Ag4SbBi (F-43m, No. 216) by r2SCAN+SOC => formation energy per atom 0.16 eV atom⁻¹
Ni8Pt4Co (C2/m, No. 12) by DFT (PBEsol) => mean distance d_avg of the 12 nearest atoms from the Pt site 2.575 Å
CO2 (P4_2/mnm, No. 136), started as P41212 by r2SCAN+rVV10 (remark: doubtful) => mean atomic volume 13.5 Å³ per atom; vs measured: CO2 (Pa-3): volume = 14.82 Å³/atom (150 K, diffraction)
Re3Si (Fm-3m, No. 225) by DFT (PBEsol) => D(E) averaged from about 0.2 eV below to about 0.2 eV above EF 0.790 states/eV per atom, Fermi-surface average of vF 4.014 10⁵ m/s, G_Hill 51.38 GPa, Hill-averaged Young's modulus 146.7 GPa, elastic constant C11 394.2 GPa, elastic constant C12 305.2 GPa
alpha-B (R-3m), +2.4% biaxial strain in the (11-20) plane by GLLB-SC => reciprocal of the direction-averaged inverse hole effective mass 0.294 mₑ; vs measured: unstrained B (β-rhombohedral, R-3m): hole mass = 1.8 m_e
CoTaZrSi2 (I-4m2, No. 119) by MS0 => D(E) averaged from about 0.2 eV below to about 0.2 eV above EF 0.470 states/eV per atom, degree of spin polarisation around EF 1.01 %, largest atomic spin magnetic moment 1.462 μB
ZrSi2 (Cmcm), at 5 GPa by DFT (r2SCAN) => maximum distance from Zr to its first-shell neighbors 2.938 Å, volume strain εV -3.610 %
beta-tridymite SiO2, +2.25% shear strain between [11-20] and [0001] by hybrid DFT (HSE06) => calculated Eg 7.18 eV; vs measured: unstrained SiO2 (amorphous, fused silica): band gap = 9.0 eV (298 K)
VTaCN (R-3m, No. 166) by SevenNet-0 (machine-learned potential) => G_Hill 59.14 GPa, Hill-averaged Young's modulus 164.1 GPa, elastic constant C11 320.4 GPa, elastic constant C12 228.6 GPa, elastic constant C13 196.0 GPa, elastic constant C33 303.2 GPa
MoMn3O6 (R-3, No. 148) by r2SCAN+rVV10 => magnetic moment 1.50 Bohr magnetons per atom
LiMgPdSn-type CoFeCrGe, +0.8% biaxial strain in the (001) plane by r2SCAN+rVV10 => D(E) averaged from about 0.2 eV below to about 0.2 eV above EF 0.518 states/eV per atom, Fermi-surface average of vF 1.871 10⁵ m/s, degree of spin polarisation around EF 93.69 %, largest atomic spin magnetic moment 2.030 μB, orbital magnetic moment of the most magnetic element -0.011 μB, strain energy 0.653 meV/atom
CH7P7O4 (Pc), +1% biaxial strain in the (100) plane by rVV10 => strain energy 0.237 meV/atom, avg. in-plane stress (+ = tension) 0.252 GPa
V2MoNi (P4/mmm), at 3 GPa by WC => D(E) averaged from about 0.2 eV below to about 0.2 eV above EF 1.268 states/eV per atom
CrNiCo4Al2 (R-3m) by HSE12 => magnetic moment 1.18 Bohr magnetons per atom
Cs2AlGaC4O12 (P-1), -2% uniaxial strain along [100] by DFT (PBEsol) => threshold energy for strong absorption (10 per micrometer) 5.191 eV, reflectivity R(λ = 589 nm) 7.687 %, real part of the complex refractive index at 589 nm 1.767, extinction coefficient k at 589 nm 0.000, real part of the complex refractive index at 193 nm 2.174, extinction coefficient k at 193 nm 0.551
Pt5Ir (C2/m, No. 12), at 12 GPa by OFR2 => D(E) averaged from about 0.2 eV below to about 0.2 eV above EF 1.499 states/eV per atom
La2YMn4Sn4 (Immm), at 2 GPa by hybrid DFT (HSE06) (remark: not the ground state) => magnetic moment 1.56 Bohr magnetons per atom
B-Ta2O5, +1% biaxial strain in the (001) plane by hybrid DFT (HSE06) => lattice constant a 12.95 Å, unit-cell edge length b 4.922 Å, cell parameter along the c axis 5.498 Å, mass density 8.616 g cm⁻³, ⟨dNN⟩ 1.895 Å, smallest first-neighbour distance of oxygen 1.837 Å; vs measured: Ta2O5 (C2/c): a = 12.785, b = 4.854, c = 5.528 Å (X-ray powder diffraction, on the paper's own axes); unstrained Ta2O5 (phase not stated): density = 7.8 g/cm³
VHfSe4 (P2_1/m, No. 11), spins ferromagnetic by rev-vdW-DF2 => calculated Eg 0.00 eV
Ni5Ir7 (Pmm2, No. 25) by SevenNet-l3i5 (machine-learned potential) => mean atomic volume 13.4 Å³ per atom
HfPbS3 (R3c, No. 161), -2.4% biaxial strain in the (0001) plane by GLLB-SC => reciprocal of the direction-averaged inverse hole effective mass 0.705 mₑ
4H-GeC (P6_3mc, No. 186), -3% uniaxial strain along [0001] by GFN1-xTB (tight binding) => CBM effective mass 0.37 mₑ
PbSrTe2 (P4/mmm, No. 123) by DFT (r2SCAN) => G_Hill 22.14 GPa, Hill-averaged Young's modulus 55.72 GPa, elastic constant C11 67.92 GPa, elastic constant C12 36.52 GPa, elastic constant C13 10.32 GPa
Ni9ScLa2 (R-3m, No. 166) by SevenNet-0 (machine-learned potential) => G_Hill 38.14 GPa, Hill-averaged Young's modulus 104.0 GPa, elastic constant C11 177.9 GPa, elastic constant C12 105.7 GPa, elastic constant C13 90.12 GPa, elastic constant C33 216.3 GPa